Calculated properties

Calculations on ordered W₀.₅Mo₀.₅O₃ in P2₁ (+2.25% strain along [100], no Poisson relaxation) with HSE06@PBE yield a calculated smallest direct gap of 3.021 eV.
Calculations on LaCuOSe in P4/nmm with r2SCANh yield a calculated smallest direct gap of 2.673 eV. Measurements on it find a band gap of 2.82 eV (tetragonal, direct).
Calculations on rhombohedral Bi₂Se₃ (+2% biaxial strain parallel to (0001)) with PBE0 yield a calculated smallest direct gap of 0.956 eV. Measurements on unstrained Bi2Se3 (quintuple-layer structure, R-3m) find a band gap of 0.3 eV (ARPES).
Calculations on B2 RbBr (uniaxial [110] strain of +2.25%) with GW (G₀W₀@PBE) yield a calculated smallest direct gap of 6.593 eV. When unstrained RbBr (rocksalt, Fm-3m) is measured, the band gap is 7.4 eV.
With HSE06, we obtain for cubic perovskite PbSnO₃ in Pm-3m a calculated smallest direct gap of 3.703 eV. In experiments on PbSnO3 (Fd-3m), the band gap is 2.8 eV (powder, UV-vis diffuse reflectance).
Calculations on zirconium molybdenum sulfide (ZrMoS₄) in Cm with GFN1-xTB (tight binding) (remark: doubtful: it relaxed to a cell whose proportions differ from the given one's by over 8%) yield a calculated smallest direct gap of 0.237 eV.
With HSE06, we obtain for a freestanding sheet of zirconium tin sulfide (ZrSn₃S₈) (isotropic in-plane strain of -1.2%) a calculated smallest direct gap of 2.119 eV.
With r2SCAN, we obtain for La2O3 in P6/mmm (started as P-62m) a calculated smallest direct gap of 2.336 eV. When La2O3 (C-form, Ia-3) is measured, the optical gap is 5.6 eV (film, onset of strong absorption, UV absorption edge).
Calculations on a sheet of Bi2SeTe2 (+2% uniaxial strain in its plane, at right angles to a shortest lattice vector, other dimensions held) with HSE06@PBE yield a calculated smallest direct gap of 1.680 eV.
Calculations on ordered W₀.₂₅Mo₀.₇₅Te₂ in Pmm2 (+1% biaxial strain parallel to (010)) with PBE0@PBE yield a calculated smallest direct gap of 2.000 eV.
With HSE06@PBE, we obtain for tetragonal SrZrO₃ (uniaxial [001] strain of +1.6%) a calculated smallest direct gap of 5.528 eV.
Calculations on ordered Hf₀.₇₅Zr₀.₂₅O₂ in Pmm2 (at p = 2 GPa) with HSE06@PBE yield a calculated smallest direct gap of 6.520 eV.